Relaxed structures from a DFT study of vanadium (V, which isn't a vacancy) on Zr's site in ZrO2 (Pca21)

They can include metastable forms and reference structures, such as a clean host or a free molecule. Learned potentials proposed many of the starting structures, and made any amorphous part.

A periodic cell (O64VZr31, charge -2, net moment 3 μB), relaxed in HSE06 with forces of up to 0.14 eV/Å left:
96
Lattice="10.5722 0 0 5.2861 -10.1442 0 5.2861 0 -10.1948" pbc="T T T"
Zr 16.033 -3.899 -10.187
V 10.908 -8.868 -10.003
O 14.636 -9.969 -8.935
O 19.899 -9.971 -8.934
O 17.296 -5.253 -8.91
O 12.012 -5.244 -8.91
O 9.369 -4.885 -8.913
O 14.659 -4.894 -8.906
O 6.733 -0.198 -8.875
O 11.983 -0.186 -8.935
O 16.575 -7.953 -8.381
O 13.938 -7.277 -8.394
O 6.001 -2.866 -8.384
O 11.293 -2.869 -8.384
O 8.646 -2.209 -8.383
O 13.936 -2.213 -8.369
O 8.634 -7.246 -8.344
O 11.301 -7.92 -8.174
Zr 18.363 -8.976 -7.691
Zr 15.703 -6.263 -7.652
Zr 10.394 -1.184 -7.668
Zr 5.117 -1.141 -7.69
Zr 13.033 -8.949 -7.635
Zr 10.402 -6.246 -7.616
Zr 7.755 -3.885 -7.648
Zr 13.056 -3.887 -7.638
O 9.146 -9.959 -6.377
O 14.431 -9.978 -6.388
O 6.476 -5.246 -6.362
O 11.775 -5.236 -6.35
O 9.116 -4.892 -6.351
O 14.418 -4.899 -6.361
O 6.492 -0.181 -6.352
O 11.794 -0.184 -6.399
O 7.231 -7.949 -5.851
O 15.15 -7.277 -5.851
O 9.867 -2.205 -5.856
O 12.537 -7.966 -5.76
O 9.869 -7.251 -5.777
O 7.215 -2.871 -5.835
O 12.504 -2.87 -5.826
O 4.573 -2.201 -5.835
Zr 10.746 -8.951 -5.091
Zr 16.039 -8.966 -5.126
Zr 8.086 -6.272 -5.077
Zr 13.397 -6.262 -5.074
Zr 5.45 -3.881 -5.082
Zr 10.734 -3.872 -5.072
Zr 8.104 -1.189 -5.098
Zr 13.395 -1.183 -5.105
O 14.672 -9.967 -3.856
O 12.009 -0.165 -3.856
O 9.375 -9.981 -3.83
O 6.757 -5.219 -3.819
O 12.023 -5.245 -3.814
O 9.388 -4.91 -3.811
O 14.669 -4.914 -3.805
O 6.734 -0.184 -3.814
O 11.271 -7.954 -3.27
O 6.004 -7.929 -3.336
O 8.641 -7.277 -3.273
O 13.923 -7.279 -3.278
O 5.996 -2.858 -3.285
O 11.287 -2.869 -3.276
O 3.354 -2.207 -3.293
O 8.656 -2.236 -3.338
Zr 7.717 -8.96 -2.519
Zr 13.057 -8.976 -2.538
Zr 5.112 -6.315 -2.473
Zr 10.407 -6.27 -2.542
Zr 7.77 -3.874 -2.545
Zr 13.048 -3.885 -2.534
Zr 5.113 -1.179 -2.544
Zr 10.411 -1.152 -2.509
O 14.284 -10.13 -1.392
O 9.127 -9.951 -1.276
O 11.778 -5.256 -1.275
O 6.482 -5.22 -1.266
O 3.843 -4.872 -1.262
O 9.125 -4.902 -1.271
O 1.26 -0.246 -1.315
O 6.43 -0.162 -1.271
O 7.242 -7.89 -0.784
O 12.497 -7.966 -0.724
O 9.874 -7.254 -0.725
O 4.545 -7.245 -0.745
O 1.934 -2.892 -0.72
O 7.199 -2.857 -0.748
O 4.553 -2.193 -0.74
O 9.858 -2.24 -0.731
Zr 10.718 -8.953 -0.005
Zr 8.079 -6.262 -0.005
Zr 13.429 -6.301 0
Zr 5.44 -3.872 -0.001
Zr 2.763 -1.155 -0.016
Zr 8.101 -1.171 -0.001

A periodic cell (O64VZr31, charge -3), relaxed in HSE06 with forces of up to 0.12 eV/Å left:
96
Lattice="10.5722 0 0 5.2861 -10.1442 0 5.2861 0 -10.1948" pbc="T T T"
Zr 13.249 -6.391 -10.078
V 11.04 -8.443 -9.748
O 14.638 -9.951 -8.971
O 19.914 -9.895 -8.969
O 11.991 -0.16 -8.967
O 6.703 -0.09 -8.966
O 12.013 -5.165 -8.857
O 17.295 -5.239 -8.908
O 9.357 -4.852 -8.942
O 14.662 -4.875 -8.887
O 16.553 -7.94 -8.375
O 6.01 -2.825 -8.398
O 11.301 -2.832 -8.392
O 8.632 -2.172 -8.381
O 13.948 -2.16 -8.379
O 8.634 -7.218 -8.345
O 13.881 -7.193 -8.231
Zr 18.372 -8.961 -7.715
O 11.101 -8.166 -7.712
Zr 7.768 -3.866 -7.663
Zr 10.397 -1.159 -7.691
Zr 5.135 -1.081 -7.741
Zr 13.003 -8.942 -7.629
Zr 10.442 -6.263 -7.639
Zr 15.713 -6.235 -7.635
Zr 13.089 -3.85 -7.63
O 14.47 -9.968 -6.414
O 9.17 -9.947 -6.407
O 6.499 -5.237 -6.359
O 9.151 -4.886 -6.387
O 6.555 -0.253 -6.371
O 11.822 -0.183 -6.443
O 11.818 -5.262 -6.341
O 14.447 -4.863 -6.347
O 7.25 -7.948 -5.863
O 4.589 -2.19 -5.855
O 9.882 -2.205 -5.864
O 15.184 -7.238 -5.811
O 7.241 -2.896 -5.822
O 12.509 -2.871 -5.827
O 9.876 -7.187 -5.675
O 12.605 -8.01 -5.626
Zr 16.042 -8.967 -5.163
Zr 10.772 -8.922 -5.16
Zr 8.097 -6.263 -5.08
Zr 13.417 -6.243 -5.062
Zr 5.459 -3.863 -5.08
Zr 10.745 -3.892 -5.084
Zr 8.121 -1.189 -5.117
Zr 13.419 -1.177 -5.142
O 9.376 -9.971 -3.877
O 14.664 -9.965 -3.886
O 12 -0.166 -3.925
O 6.754 -5.231 -3.793
O 12.026 -5.242 -3.807
O 9.382 -4.908 -3.818
O 14.683 -4.914 -3.805
O 6.724 -0.187 -3.838
O 5.984 -7.95 -3.362
O 5.992 -2.855 -3.283
O 11.281 -2.879 -3.28
O 3.354 -2.205 -3.319
O 8.649 -2.246 -3.341
O 11.235 -7.969 -3.228
O 8.603 -7.267 -3.24
O 13.923 -7.249 -3.227
Zr 7.7 -9.005 -2.584
Zr 13.043 -8.963 -2.572
Zr 5.117 -1.162 -2.579
Zr 5.133 -6.315 -2.477
Zr 10.355 -6.28 -2.515
Zr 7.783 -3.888 -2.515
Zr 13.043 -3.876 -2.537
Zr 10.405 -1.155 -2.529
O 14.284 -10.128 -1.437
O 1.363 -0.37 -1.423
O 9.15 -9.925 -1.309
O 11.762 -5.277 -1.267
O 3.836 -4.885 -1.281
O 9.118 -4.895 -1.266
O 6.445 -0.163 -1.297
O 6.461 -5.222 -1.229
O 7.101 -7.936 -0.871
O 4.549 -2.181 -0.763
O 12.494 -7.952 -0.722
O 4.566 -7.252 -0.713
O 9.791 -7.27 -0.661
O 1.948 -2.93 -0.705
O 7.206 -2.837 -0.745
O 9.866 -2.225 -0.738
Zr 2.76 -1.142 -0.056
Zr 10.726 -8.955 -0.03
Zr 13.425 -6.269 -0.01
Zr 10.724 -3.911 -0.001
Zr 5.441 -3.849 0.001
Zr 8.119 -1.139 -0.026

A periodic cell (O64VZr31, charge -3, net moment 2 μB), relaxed in HSE06 with forces of up to 0.11 eV/Å left:
96
Lattice="10.5722 0 0 5.2861 -10.1442 0 5.2861 0 -10.1948" pbc="T T T"
Zr 10.719 -3.905 -10.192
Zr 16.039 -3.905 -10.189
Zr 13.377 -1.178 -10.19
Zr 18.823 -6.312 -10.12
V 10.9 -8.855 -10.001
O 19.893 -9.953 -8.937
O 14.631 -9.943 -8.936
O 17.259 -5.255 -8.908
O 12.004 -5.212 -8.92
O 14.642 -4.873 -8.915
O 6.713 -0.185 -8.884
O 11.977 -0.184 -8.931
O 9.282 -4.721 -8.849
O 16.565 -7.956 -8.368
O 13.93 -7.249 -8.385
O 5.995 -2.852 -8.379
O 11.293 -2.847 -8.375
O 13.937 -2.192 -8.363
O 8.611 -7.236 -8.299
O 8.613 -2.139 -8.336
O 11.302 -7.929 -8.172
Zr 18.351 -8.984 -7.676
Zr 10.372 -6.218 -7.662
Zr 15.706 -6.245 -7.669
Zr 10.38 -1.173 -7.669
Zr 5.12 -1.123 -7.689
Zr 13.021 -8.932 -7.642
Zr 7.741 -3.871 -7.64
Zr 13.051 -3.869 -7.641
O 9.15 -9.953 -6.37
O 14.435 -9.959 -6.376
O 6.485 -5.232 -6.367
O 11.793 -5.218 -6.365
O 14.439 -4.872 -6.375
O 11.798 -0.177 -6.395
O 9.122 -4.879 -6.323
O 6.496 -0.176 -6.344
O 15.16 -7.259 -5.859
O 12.539 -7.952 -5.768
O 7.233 -7.943 -5.849
O 9.871 -7.258 -5.762
O 7.216 -2.853 -5.806
O 12.513 -2.859 -5.819
O 4.579 -2.19 -5.83
O 9.875 -2.191 -5.841
Zr 16.039 -8.956 -5.132
Zr 10.761 -8.934 -5.078
Zr 8.108 -6.274 -5.079
Zr 13.399 -6.238 -5.109
Zr 5.46 -3.872 -5.083
Zr 10.739 -3.873 -5.079
Zr 8.109 -1.167 -5.085
Zr 13.402 -1.178 -5.094
O 12.024 -0.158 -3.854
O 9.39 -9.979 -3.822
O 14.699 -9.965 -3.843
O 6.764 -5.205 -3.831
O 12.028 -5.24 -3.826
O 9.4 -4.903 -3.799
O 14.663 -4.893 -3.812
O 6.763 -0.161 -3.79
O 6.031 -7.923 -3.364
O 13.917 -7.271 -3.353
O 11.279 -7.944 -3.254
O 8.648 -7.272 -3.262
O 5.995 -2.853 -3.273
O 11.3 -2.865 -3.273
O 3.356 -2.199 -3.278
O 8.66 -2.237 -3.33
Zr 7.724 -8.958 -2.519
Zr 13.087 -8.925 -2.496
Zr 5.102 -6.329 -2.509
Zr 10.423 -6.257 -2.533
Zr 7.77 -3.876 -2.548
Zr 13.052 -3.891 -2.524
Zr 5.124 -1.171 -2.527
Zr 10.415 -1.159 -2.505
O 8.996 -0.009 -1.385
O 9.134 -9.94 -1.273
O 6.49 -5.254 -1.276
O 11.776 -5.221 -1.295
O 3.883 -4.884 -1.254
O 9.122 -4.896 -1.271
O 1.263 -0.244 -1.315
O 6.435 -0.157 -1.257
O 4.498 -7.401 -0.93
O 7.241 -7.898 -0.776
O 12.493 -7.953 -0.71
O 9.872 -7.238 -0.714
O 1.947 -2.887 -0.708
O 7.191 -2.866 -0.747
O 4.553 -2.187 -0.722
O 9.859 -2.243 -0.724
Zr 10.726 -8.937 0
Zr 8.073 -6.254 -0.01
Zr 2.77 -1.146 -0.004

A periodic cell (O64VZr31, charge -3, net moment 2 μB), relaxed in HSE06:
96
Lattice="10.5722 0 0 5.2861 -10.1442 0 5.2861 0 -10.1948" pbc="T T T"
Zr 16.043 -3.889 -10.19
V 10.917 -8.871 -9.999
O 14.636 -9.968 -8.936
O 19.903 -9.966 -8.947
O 12.002 -5.263 -8.898
O 17.301 -5.248 -8.897
O 9.366 -4.885 -8.916
O 14.657 -4.895 -8.917
O 6.73 -0.196 -8.868
O 11.986 -0.186 -8.93
O 16.574 -7.947 -8.379
O 13.94 -7.276 -8.397
O 5.998 -2.868 -8.382
O 11.29 -2.871 -8.397
O 8.64 -2.204 -8.392
O 13.935 -2.209 -8.375
O 8.635 -7.251 -8.341
O 11.296 -7.926 -8.171
Zr 18.361 -8.977 -7.685
Zr 15.704 -6.251 -7.65
Zr 10.396 -1.183 -7.668
Zr 5.113 -1.141 -7.69
Zr 13.035 -8.943 -7.635
Zr 10.399 -6.242 -7.615
Zr 7.755 -3.876 -7.637
Zr 13.05 -3.883 -7.644
O 9.155 -9.953 -6.381
O 14.439 -9.97 -6.39
O 9.124 -4.894 -6.353
O 14.417 -4.902 -6.368
O 11.805 -0.201 -6.388
O 6.492 -5.273 -6.344
O 11.778 -5.241 -6.342
O 6.494 -0.178 -6.348
O 7.231 -7.954 -5.852
O 15.149 -7.28 -5.855
O 9.858 -2.214 -5.875
O 12.54 -7.963 -5.758
O 9.87 -7.254 -5.774
O 7.213 -2.872 -5.837
O 12.499 -2.871 -5.838
O 4.567 -2.198 -5.835
Zr 10.746 -8.953 -5.085
Zr 16.045 -8.965 -5.126
Zr 8.086 -6.269 -5.072
Zr 13.396 -6.253 -5.077
Zr 5.454 -3.883 -5.085
Zr 10.739 -3.864 -5.071
Zr 8.101 -1.181 -5.111
Zr 13.393 -1.182 -5.102
O 14.664 -9.962 -3.866
O 12.009 -0.157 -3.851
O 9.368 -9.977 -3.833
O 12.014 -5.262 -3.801
O 6.751 -5.228 -3.805
O 9.383 -4.906 -3.816
O 14.665 -4.919 -3.813
O 6.727 -0.195 -3.804
O 8.652 -2.232 -3.352
O 11.27 -7.956 -3.268
O 6.002 -7.928 -3.335
O 8.641 -7.277 -3.268
O 13.924 -7.28 -3.278
O 5.992 -2.869 -3.289
O 11.281 -2.863 -3.285
O 3.345 -2.195 -3.289
Zr 7.768 -3.865 -2.55
Zr 7.716 -8.96 -2.514
Zr 13.05 -8.972 -2.539
Zr 5.11 -6.31 -2.475
Zr 10.411 -6.258 -2.541
Zr 13.043 -3.885 -2.534
Zr 5.11 -1.184 -2.542
Zr 10.409 -1.143 -2.52
O 14.285 -10.126 -1.395
O 9.136 -9.942 -1.277
O 6.489 -5.224 -1.258
O 3.852 -4.878 -1.264
O 9.131 -4.897 -1.277
O 1.252 -0.248 -1.302
O 6.433 -0.165 -1.26
O 11.798 -5.288 -1.247
O 7.24 -7.892 -0.779
O 7.198 -2.852 -0.755
O 12.503 -7.972 -0.72
O 4.549 -7.255 -0.743
O 9.875 -7.255 -0.728
O 1.931 -2.895 -0.728
O 4.553 -2.197 -0.742
O 9.85 -2.241 -0.748
Zr 10.72 -8.95 -0.003
Zr 8.083 -6.253 -0.009
Zr 13.428 -6.296 0
Zr 5.442 -3.874 -0.002
Zr 2.767 -1.154 -0.016
Zr 8.099 -1.167 -0.006

A periodic cell (O64VZr31, charge +1), relaxed in DD-RSH-CAM with forces of up to 0.17 eV/Å left:
96
Lattice="10.5722 0 0 5.2861 -10.1442 0 5.2861 0 -10.1948" pbc="T T T"
Zr 10.74 -3.908 -10.166
Zr 15.999 -3.865 -10.174
Zr 16.02 -8.928 -10.143
Zr 13.38 -6.256 -10.143
Zr 18.573 -6.269 -10.091
Zr 8.104 -1.245 -10.11
V 10.878 -8.844 -10.044
O 20.225 -9.913 -9.158
O 14.767 -10.017 -8.9
O 12.052 -5.225 -8.867
O 17.326 -5.202 -8.884
O 9.407 -4.918 -8.892
O 14.685 -4.896 -8.885
O 6.868 -0.146 -8.859
O 12.142 -0.088 -8.884
O 11.313 -7.941 -8.534
O 11.372 -2.803 -8.468
O 16.622 -7.848 -8.425
O 8.676 -7.262 -8.372
O 13.974 -7.302 -8.401
O 6.078 -2.802 -8.441
O 8.732 -2.251 -8.403
O 14.007 -2.168 -8.418
Zr 5.184 -1.145 -7.697
Zr 13.125 -8.961 -7.601
Zr 18.336 -8.875 -7.584
Zr 10.415 -6.225 -7.587
Zr 15.685 -6.239 -7.587
Zr 7.782 -3.86 -7.595
Zr 13.076 -3.832 -7.611
Zr 10.473 -1.201 -7.598
O 9.13 -9.974 -6.458
O 14.417 -9.992 -6.366
O 9.105 -4.934 -6.355
O 6.482 -0.137 -6.361
O 6.451 -5.198 -6.34
O 11.737 -5.184 -6.332
O 14.371 -4.912 -6.339
O 11.766 -0.13 -6.314
O 7.175 -7.892 -5.853
O 12.453 -7.875 -5.919
O 9.822 -7.31 -5.877
O 7.197 -2.834 -5.865
O 12.471 -2.797 -5.887
O 4.557 -2.199 -5.9
O 9.842 -2.234 -5.885
O 15.11 -7.302 -5.848
Zr 10.732 -8.957 -5.09
Zr 8.093 -6.263 -5.054
Zr 13.357 -6.263 -5.063
Zr 5.428 -3.821 -5.083
Zr 8.098 -1.188 -5.075
Zr 13.39 -1.166 -5.089
Zr 16.009 -8.948 -5.044
Zr 10.737 -3.842 -5.029
O 9.389 -9.997 -3.848
O 14.679 -9.994 -3.847
O 6.735 -5.233 -3.791
O 12.054 -5.218 -3.783
O 9.396 -4.944 -3.807
O 14.689 -4.907 -3.807
O 6.739 -0.161 -3.815
O 12.034 -0.166 -3.724
O 11.3 -7.898 -3.354
O 3.383 -2.266 -3.371
O 8.694 -2.281 -3.377
O 6.02 -7.894 -3.304
O 8.639 -7.312 -3.286
O 13.976 -7.308 -3.298
O 11.313 -2.852 -3.287
O 6.029 -2.839 -3.32
Zr 5.143 -6.225 -2.605
Zr 13.019 -8.96 -2.542
Zr 7.716 -8.932 -2.465
Zr 10.403 -6.275 -2.521
Zr 7.777 -3.875 -2.538
Zr 13.048 -3.874 -2.511
Zr 5.078 -1.207 -2.535
Zr 10.361 -1.164 -2.486
O 8.833 -0.105 -1.459
O 8.972 -10.089 -1.272
O 9.082 -4.936 -1.252
O 6.433 -5.291 -1.232
O 11.716 -5.213 -1.232
O 3.801 -5.126 -1.247
O 6.31 -0.126 -1.241
O 6.212 -10.094 -1.128
O 12.513 -7.903 -0.767
O 9.825 -7.326 -0.779
O 7.174 -2.865 -0.794
O 1.886 -2.811 -0.79
O 4.512 -2.339 -0.816
O 9.815 -2.272 -0.776
O 7.224 -7.963 -0.635
O 4.676 -7.734 -0.631
Zr 8.054 -1.223 -0.003

A periodic cell (O64VZr31, net moment 1 μB), relaxed in DD-RSH-CAM with forces of up to 0.21 eV/Å left:
96
Lattice="10.5722 0 0 5.2861 -10.1442 0 5.2861 0 -10.1948" pbc="T T T"
Zr 16.004 -8.942 -10.16
Zr 10.742 -3.887 -10.165
Zr 16.013 -3.868 -10.172
Zr 13.364 -1.188 -10.188
V 10.933 -8.777 -10.089
Zr 18.617 -6.289 -10.103
Zr 13.387 -6.244 -10.139
Zr 8.053 -1.196 -10.148
O 20.044 -9.93 -9.039
O 14.703 -9.995 -8.915
O 12.065 -5.202 -8.879
O 17.339 -5.208 -8.893
O 9.417 -4.916 -8.895
O 14.702 -4.91 -8.888
O 6.782 -0.091 -8.91
O 12.059 -0.132 -8.907
O 11.32 -7.897 -8.416
O 16.618 -7.888 -8.423
O 13.976 -7.288 -8.388
O 8.654 -7.25 -8.351
O 6.057 -2.797 -8.441
O 11.332 -2.822 -8.432
O 8.681 -2.221 -8.412
O 13.974 -2.196 -8.407
Zr 18.374 -8.94 -7.653
Zr 5.136 -1.118 -7.713
Zr 13.079 -8.94 -7.617
Zr 15.708 -6.263 -7.599
Zr 10.423 -6.249 -7.595
Zr 7.78 -3.86 -7.605
Zr 13.071 -3.846 -7.604
Zr 10.434 -1.186 -7.63
O 9.128 -9.977 -6.407
O 14.415 -9.987 -6.376
O 11.773 -0.152 -6.356
O 6.477 -0.142 -6.379
O 6.452 -5.205 -6.347
O 11.743 -5.203 -6.333
O 9.099 -4.924 -6.347
O 14.383 -4.916 -6.341
O 7.204 -7.917 -5.868
O 12.482 -7.906 -5.861
O 7.198 -2.841 -5.859
O 12.477 -2.828 -5.862
O 4.553 -2.21 -5.891
O 9.845 -2.233 -5.89
O 9.845 -7.298 -5.84
O 15.13 -7.299 -5.842
Zr 10.734 -8.963 -5.082
Zr 16.032 -8.959 -5.083
Zr 8.089 -6.279 -5.066
Zr 13.375 -6.266 -5.058
Zr 5.436 -3.837 -5.087
Zr 8.105 -1.19 -5.088
Zr 13.393 -1.185 -5.094
Zr 10.729 -3.856 -5.041
O 14.693 -9.995 -3.858
O 9.39 -10.003 -3.826
O 6.743 -5.238 -3.79
O 12.053 -5.228 -3.79
O 9.401 -4.946 -3.803
O 14.697 -4.922 -3.804
O 6.747 -0.167 -3.825
O 12.042 -0.165 -3.781
O 8.681 -2.275 -3.372
O 6.023 -7.912 -3.31
O 11.292 -7.915 -3.326
O 8.639 -7.312 -3.282
O 13.969 -7.304 -3.275
O 11.31 -2.855 -3.289
O 6.02 -2.848 -3.313
O 3.377 -2.261 -3.347
Zr 5.148 -6.255 -2.573
Zr 7.724 -8.961 -2.497
Zr 13.032 -8.971 -2.542
Zr 10.402 -6.278 -2.52
Zr 7.777 -3.872 -2.533
Zr 13.05 -3.89 -2.512
Zr 5.095 -1.212 -2.528
Zr 10.383 -1.161 -2.489
O 8.894 -0.059 -1.434
O 9.019 -10.048 -1.268
O 9.088 -4.929 -1.25
O 6.347 -0.125 -1.26
O 6.444 -5.279 -1.232
O 11.724 -5.221 -1.244
O 3.811 -5.081 -1.246
O 1.029 -0.03 -1.199
O 12.506 -7.915 -0.758
O 9.827 -7.312 -0.761
O 7.177 -2.853 -0.785
O 1.899 -2.828 -0.784
O 4.514 -2.294 -0.792
O 9.824 -2.267 -0.768
O 7.218 -7.953 -0.652
O 4.658 -7.595 -0.627

A periodic cell (O64VZr31, charge -1, net moment 2 μB), relaxed in DD-RSH-CAM with forces of up to 0.16 eV/Å left:
96
Lattice="10.5722 0 0 5.2861 -10.1442 0 5.2861 0 -10.1948" pbc="T T T"
Zr 16.007 -8.95 -10.176
Zr 13.356 -6.275 -10.17
Zr 18.7 -6.311 -10.163
Zr 10.73 -3.864 -10.167
Zr 16.024 -3.889 -10.168
Zr 8.054 -1.177 -10.175
Zr 13.389 -1.177 -10.184
V 10.823 -8.925 -10.092
O 14.663 -9.988 -8.915
O 19.971 -9.957 -8.949
O 12.055 -5.208 -8.899
O 17.337 -5.226 -8.903
O 9.417 -4.922 -8.896
O 14.694 -4.913 -8.892
O 12.029 -0.155 -8.914
O 6.731 -0.147 -8.894
O 11.334 -7.894 -8.43
O 16.597 -7.918 -8.413
O 8.659 -7.277 -8.365
O 13.959 -7.301 -8.412
O 6.027 -2.836 -8.413
O 11.31 -2.839 -8.399
O 8.66 -2.228 -8.409
O 13.955 -2.209 -8.401
Zr 5.124 -1.158 -7.665
Zr 18.356 -8.96 -7.647
Zr 13.042 -8.946 -7.63
Zr 10.428 -6.273 -7.62
Zr 15.707 -6.266 -7.627
Zr 7.77 -3.88 -7.62
Zr 13.065 -3.867 -7.617
Zr 10.404 -1.188 -7.633
O 9.11 -9.992 -6.375
O 14.393 -9.996 -6.369
O 6.455 -5.222 -6.353
O 11.749 -5.214 -6.354
O 11.757 -0.159 -6.364
O 6.46 -0.145 -6.359
O 9.099 -4.92 -6.346
O 14.39 -4.921 -6.346
O 7.205 -7.919 -5.868
O 12.481 -7.906 -5.868
O 9.851 -7.303 -5.851
O 15.129 -7.305 -5.866
O 7.202 -2.847 -5.852
O 4.559 -2.228 -5.86
O 9.846 -2.23 -5.869
O 12.488 -2.844 -5.849
Zr 10.738 -8.952 -5.067
Zr 16.031 -8.955 -5.091
Zr 8.09 -6.271 -5.069
Zr 13.39 -6.268 -5.066
Zr 5.447 -3.877 -5.063
Zr 10.735 -3.874 -5.064
Zr 8.101 -1.199 -5.076
Zr 13.392 -1.195 -5.078
O 9.41 -10.011 -3.82
O 14.702 -9.997 -3.83
O 6.781 -5.211 -3.806
O 12.053 -5.225 -3.81
O 9.416 -4.93 -3.802
O 14.7 -4.941 -3.788
O 6.767 -0.153 -3.811
O 12.046 -0.156 -3.798
O 6.02 -7.908 -3.34
O 11.303 -7.916 -3.313
O 8.662 -7.309 -3.308
O 13.948 -7.316 -3.308
O 6.021 -2.838 -3.306
O 11.31 -2.844 -3.301
O 3.38 -2.243 -3.315
O 8.672 -2.242 -3.326
Zr 13.063 -8.967 -2.519
Zr 7.729 -8.939 -2.496
Zr 5.12 -6.317 -2.463
Zr 10.408 -6.275 -2.522
Zr 7.773 -3.873 -2.521
Zr 13.053 -3.888 -2.521
Zr 5.119 -1.198 -2.525
Zr 10.419 -1.169 -2.498
O 14.327 -10.075 -1.33
O 9.083 -9.995 -1.264
O 11.738 -5.225 -1.264
O 9.09 -4.933 -1.254
O 6.428 -0.145 -1.262
O 6.446 -5.211 -1.249
O 3.809 -4.938 -1.243
O 1.16 -0.12 -1.228
O 7.166 -7.878 -0.786
O 12.465 -7.926 -0.758
O 9.825 -7.308 -0.761
O 1.905 -2.839 -0.766
O 7.186 -2.836 -0.762
O 9.838 -2.252 -0.758
O 4.536 -2.229 -0.764
O 4.539 -7.351 -0.74

A periodic cell (O64VZr31, charge -2, net moment 3 μB), relaxed in DD-RSH-CAM:
96
Lattice="10.5722 0 0 5.2861 -10.1442 0 5.2861 0 -10.1948" pbc="T T T"
Zr 15.999 -8.949 -10.184
Zr 13.362 -6.267 -10.186
Zr 18.712 -6.304 -10.179
Zr 10.721 -3.865 -10.182
Zr 16.031 -3.89 -10.17
Zr 13.381 -1.181 -10.176
V 10.896 -8.868 -10.003
O 14.662 -9.99 -8.925
O 19.914 -9.993 -8.922
O 12.039 -5.221 -8.905
O 17.322 -5.232 -8.901
O 9.395 -4.905 -8.906
O 14.685 -4.916 -8.901
O 6.755 -0.177 -8.867
O 12.004 -0.168 -8.928
O 16.592 -7.93 -8.405
O 8.649 -7.27 -8.365
O 13.957 -7.301 -8.417
O 6.017 -2.842 -8.406
O 11.309 -2.847 -8.408
O 8.661 -2.23 -8.409
O 13.952 -2.24 -8.395
O 11.327 -7.889 -8.197
Zr 18.364 -8.975 -7.675
Zr 10.397 -1.192 -7.654
Zr 5.118 -1.148 -7.675
Zr 13.036 -8.94 -7.619
Zr 10.402 -6.252 -7.601
Zr 15.706 -6.268 -7.637
Zr 7.76 -3.876 -7.634
Zr 13.058 -3.881 -7.623
O 9.121 -9.978 -6.366
O 14.407 -9.998 -6.379
O 6.449 -5.225 -6.358
O 14.392 -4.919 -6.354
O 11.767 -0.164 -6.395
O 11.748 -5.218 -6.344
O 9.089 -4.91 -6.344
O 6.464 -0.158 -6.345
O 7.215 -7.925 -5.872
O 15.137 -7.301 -5.872
O 7.199 -2.847 -5.858
O 4.559 -2.222 -5.856
O 9.851 -2.228 -5.877
O 12.526 -7.946 -5.776
O 9.857 -7.273 -5.8
O 12.491 -2.848 -5.848
Zr 16.039 -8.964 -5.109
Zr 10.744 -8.946 -5.074
Zr 8.087 -6.278 -5.064
Zr 13.397 -6.266 -5.058
Zr 5.447 -3.876 -5.069
Zr 10.734 -3.865 -5.059
Zr 8.1 -1.194 -5.086
Zr 13.392 -1.188 -5.089
O 12.039 -0.141 -3.852
O 9.405 -10.002 -3.821
O 14.7 -9.991 -3.849
O 6.787 -5.196 -3.818
O 12.051 -5.226 -3.805
O 9.419 -4.93 -3.805
O 14.698 -4.935 -3.797
O 6.762 -0.164 -3.804
O 6.018 -7.909 -3.35
O 8.67 -2.26 -3.362
O 11.288 -7.932 -3.288
O 8.657 -7.301 -3.297
O 13.94 -7.304 -3.301
O 6.012 -2.837 -3.307
O 11.301 -2.846 -3.296
O 3.367 -2.228 -3.313
Zr 7.72 -8.955 -2.506
Zr 13.057 -8.969 -2.521
Zr 5.111 -6.322 -2.457
Zr 10.409 -6.275 -2.528
Zr 7.773 -3.87 -2.532
Zr 13.053 -3.878 -2.52
Zr 5.116 -1.187 -2.528
Zr 10.414 -1.159 -2.495
O 8.974 -0.01 -1.386
O 9.101 -9.966 -1.266
O 6.453 -5.201 -1.261
O 11.751 -5.236 -1.268
O 3.817 -4.886 -1.253
O 9.098 -4.922 -1.264
O 1.236 -0.23 -1.308
O 6.404 -0.14 -1.266
O 7.221 -7.867 -0.806
O 4.52 -7.265 -0.766
O 7.183 -2.834 -0.771
O 9.843 -2.261 -0.753
O 4.539 -2.212 -0.761
O 12.482 -7.943 -0.744
O 9.858 -7.276 -0.747
O 1.919 -2.873 -0.74
Zr 2.758 -1.161 -0.003
